How well do first-principles methods describe CsSnCl3 (P21/c)?

Volume. Calculations give 38.71 Å³/atom with DFT-PBE. In the lab it is 34.30 Å³/atom (diffraction).

Density. Calculations give 3.07 g/cm³ with DFT-PBE. Experiment gives 3.46 g/cm³ (monoclinic, single crystal, X-ray density) and 3.45 g/cm³ (monoclinic, single crystal, directly measured density).

Band gap. Calculations give 2.98 eV with DFT-PBE. In the lab it is 3.33 eV (optical gap, at room temperature, by UV-visible absorption spectroscopy, on a powder).